Computed values

Formula & Space group & System & Method & Remark & Result & experimental value \\
\hline
LiBSiO₄ & #82 & - & DFT (r2SCAN) & - & hole effective mass mh* harmonically averaged over directions 2.289 m_e & - \\
TaV₃O₈ & #65 & -0.8% biaxial strain in the (100) plane & DFT-PBE & - & maximum local spin moment 1.339 μB & - \\
beta-NiGa & - & - & DFT (r2SCAN) & - & atomic volume 11.9 Å³ per atom & volume = 12.02 Å³/atom (diffraction) \\
L12 scandium trialuminide & - & - & r2SCAN+SOC & - & DOS within ~0.2 eV of EF 0.302 states/eV per atom; ⟨vF⟩ 7.856 10⁵ m/s; shear modulus (VRH average) 77.82 GPa; E_VRH 183.0 GPa; C11 193.2 GPa; C12 44.35 GPa & shear modulus = 68 GPa (L1_2, 298 K), Young's modulus = 166 GPa (L1_2, 298 K) \\
Sb₄S₃Te₃ & #12 & +2% biaxial strain in the (001) plane & PET-OMat-S+D3(BJ) (machine-learned potential) & - & atomic volume 29.0 Å³ per atom & - \\
MgZn₂O₃ & #8 & Cm order with 39% unlike pairs & DFT-PBE & - & computed direct gap Eg,dir 1.432 eV & MgZn2O3 (alloy, P63mc): band gap = 3.99 eV (film, optical transmission) \\
RuCo3Si8 & R-3m & at 4 GPa & GFN1-xTB (tight binding) & - & atomic volume 14.1 Å³ per atom & - \\
tetragonal germanium dioxide & - & - & DFT-PBE & - & C33 475.7 GPa; C44 127.5 GPa; Poisson's ratio (Voigt–Reuss–Hill average) 0.234; polycrystalline longitudinal sound velocity 7.803 km/s; polycrystalline transverse sound velocity 4.600 km/s; elastic Debye temperature θD 707.0 K & C33 = 599.4 GPa (rutile structure, 298 K), C44 = 161.5 GPa (rutile structure, 298 K), Poisson's ratio = 0.26 (tetragonal), longitudinal speed of sound = 8.56 km/s (rutile, 293 K, Hill average of single-crystal elastic constants, ultrasonic pulse), transverse speed of sound = 4.9 km/s (rutile, 298 K), Debye temperature = 870 K (tetragonal) \\
K₂CaNI & #123 & - & optB86b-vdW & doubtful & atomic volume 29.8 Å³ per atom & - \\
HfZrCrN₃ & #107 & - & hybrid DFT (HSE06) & - & magnetic moment per atom 0.52 μB per atom & - \\
hexagonal tungsten carbide & - & -3% biaxial strain in the (0001) plane, other dimensions held & DFT-PBE & - & computed electronic band gap 0.00 eV & unstrained WC (P-6m2): band gap = 0 eV (a metal, no gap) \\
HfZn & #221 & - & DFT-PBEsol & - & K0 128 GPa & - \\
La₂CH₂ & #119 & at 8 GPa & DFT (r2SCAN) & - & atomic volume 21.0 Å³ per atom & - \\
Re₂S₃Se & - & 2D sheet & HSEsol & doubtful: this k-mesh is coarse for a metal & workfunction 4.51 eV & - \\
L12 Ni3Pt & Pm-3m & - & DFT (r2SCAN) & - & magnetic moment per atom 0.71 μB per atom & saturation moment per atom = 0.38 μB (Cu3Au type (L1_2), ordered, annealed, ordered; extrapolated to 0 K) \\
yttrium scandate (YScO₃) & #155 & - & vdW-DF-cx & - & formation energy per atom -3.79 eV per atom & - \\
Sr2HfZrO6 & P4/mmm & - & DFT (r2SCAN) & doubtful: it includes the strain energy of another functional's geometry & formation energy per atom -3.66 eV per atom & - \\
Be₂ZnCd₃SSe₅ & #156 & - & PET-OMAD-S (machine-learned potential) & - & C44 19.43 GPa; Poisson's ratio (Voigt–Reuss–Hill average) 0.332; polycrystalline longitudinal sound velocity 4.169 km/s; polycrystalline transverse sound velocity 2.092 km/s; elastic Debye temperature θD 246.9 K & - \\
W₃MoSe₆Te₂ & #25 & +2% uniaxial strain along [001] & PBE+D3(BJ) & - & atomic volume 21.3 Å³ per atom & - \\
t-tellurium & - & - & DFT (LDA) & doubtful & shear modulus (VRH average) 26.35 GPa; E_VRH 65.25 GPa; Poisson's ratio (Voigt–Reuss–Hill average) 0.238 & shear modulus = 16.7 GPa (polycrystal, 298 K), Young's modulus = 40 GPa (hexagonal), Poisson's ratio = 0.33 (hexagonal) \\
Ru5Rh & C2/m & +0.8% biaxial strain in the (001) plane & r2SCAN+rVV10 & - & DOS within ~0.2 eV of EF 1.039 states/eV per atom & - \\
Pd₄Sn₃Si & #146 & - & PET-MAD-S 1.6 (machine-learned potential) & - & C11 114.3 GPa; C12 107.9 GPa; C13 73.60 GPa; C33 153.5 GPa; C44 17.36 GPa & - \\
K2ClI & R-3m & - & DFT-PBEsol & - & atomic volume 36.6 Å³ per atom & - \\
HfZrW₂Si₂ & #189 & - & DFT-PBEsol & doubtful: it includes the strain energy of another functional's geometry & formation energy per atom -0.57 eV per atom & - \\